Simulation summary

Within PBEsol, Hf5Co2Au (I4/mcm) is found to have a density of states within about 0.4 eV of the Fermi energy of 1.019 states/eV per atom. A sheet of GeI2 (P63mc) (4 layers) was studied in rev-vdW-DF2, where its energy of cleavage equals 0.2 J m⁻². Within rVV10, a neutral hafnium antisite on the tantalum site in trigonal Hf2TaS5Te (No. 156) (36-site supercell) (remark: doubtful) is found to have a density of states within about 0.4 eV of the Fermi energy of 0.346 states/eV per atom. Lithium incorporated on the ruthenium sublattice in B20 ruthenium monosilicide (site fraction 1/16) was studied in HSE06, where its computed widest band gap in the vicinity of the Fermi level equals 0.588 eV and its computed occupied-unoccupied gap equals 0.000 eV. In the lab, undoped RuSi (P213) shows a band gap of 0.26 eV (electrical transport). Within r2SCAN, a (10-11)-oriented rhombohedral Nb6Ru7 surface (No. 166) (t_film = 4.4 Å) is found to have a WF of 4.0 eV. Rb2CaMgBi2 (P-4m2) was studied in sX-LDA, where its computed widest band gap in the vicinity of the Fermi level equals 0.658 eV and its computed occupied-unoccupied gap equals 0.658 eV. Within r2SCAN+rVV10, a neutral chromium antisite on the hafnium site in tetragonal HfCrAl6 (No. 123) (32-site supercell) is found to have a density of states within about 0.4 eV of the Fermi energy of 0.348 states/eV per atom, a spin polarisation near the Fermi level of -12.47 %, a net spin magnetisation per cell of 11.19 μB and a highest spin moment of any atom of 2.818 μB. Within HISS, an isolated sheet of Ga2TeS is found to have a computed widest band gap in the vicinity of the Fermi level of 2.416 eV and a computed occupied-unoccupied gap of 2.416 eV. trigonal Hf6CN (No. 149) was studied in HSE12, where its density of states within about 0.4 eV of the Fermi energy equals 0.354 states/eV per atom. rhombohedral GeSi5 (No. 155) was studied in SCAN (remark: doubtful: it includes the strain energy of another functional's geometry), where its formation energy per atom equals 0.0 eV atom⁻¹. Within HSE06, a neutral missing antimony atom in tetragonal Y5Au2Sb (No. 140) (32-site supercell) is found to have a density of states within about 0.4 eV of the Fermi energy of 0.646 states/eV per atom. The (100) surface of K2CuVS4 (Fddd) (5.3 Å film) was studied in PBEsol, where its EA equals 3.6 eV. Antimony incorporated on the palladium sublattice (site 1 of 2) in tetragonal Pd3NiSe4 (No. 84) (site fraction 1/12) was studied in r2SCAN, where its density of states within about 0.4 eV of the Fermi energy equals 0.224 states/eV per atom. trigonal Sr5Ta2Sb2O15 (No. 156) was studied in PBEsol, where its hole conductivity effective mass (directional harmonic mean) equals 1.602 m₀. Within rSCAN, the (100) surface of Pb3Sn2Se2Te3 (C2/m) (12.8 Å film) is found to have a computed bandgap of 0.4 eV. tetragonal Sr2Cu (No. 139) was studied in PBEsol, where its computed bandgap equals 0.0 eV. K3AlO3 (C2/m) was studied in HSE06, where its computed widest band gap in the vicinity of the Fermi level equals 4.525 eV and its computed occupied-unoccupied gap equals 4.525 eV. a (101)-oriented tetragonal Pd3Al surface (No. 140) (t_film = 6.7 Å) was studied in r2SCAN+SOC (remark: doubtful: it includes the strain energy of another functional's geometry), where its surface energy σ equals 1.5 J m⁻². a (100)-oriented tetragonal BaCuBiAs surface (No. 129) (t_film = 4.4 Å) was studied in vdW-DF2 (remark: doubtful), where its density of states within about 0.2 eV of the Fermi energy equals 0.399 states/eV per atom. Within HSE06, monoclinic CaZrAsPO8 (No. 8) is found to have a formation energy per atom of -2.6 eV atom⁻¹. Within PET-MAD-S 1.6 (machine-learned potential), a (110)-oriented cubic CuSnSb surface (No. 216) (t_film = 6.9 Å) is found to have a surface energy σ of 0.4 J m⁻². Within r2SCAN, nitrogen incorporated on the oxygen sublattice in monoclinic Rb2In2As2O (No. 12) (site fraction 1/4) is found to have a unit-cell parameter a of 13.14 Å, a unit-cell parameter b of 4.298 Å, a lattice parameter c of 8.128 Å, an average of the 2 shortest interatomic distances from the doping site of 2.114 Å and a ΔV/V (per-atom volumes) of 0.722 %. a (10-10)-oriented rhombohedral TiMoC2 surface (No. 166) (t_film = 3.5 Å) was studied in N12-SX, where its WF equals 3.6 eV. A neutral H vacancy (14-fold site) in Sr7H12Br2 (P-6) (63-atom cell) was studied in HSE06, where its computed widest band gap in the vicinity of the Fermi level equals 2.564 eV, its computed occupied-unoccupied gap equals 1.537 eV, its net spin magnetisation per cell equals 1 μB and its highest spin moment of any atom equals 0.027 μB.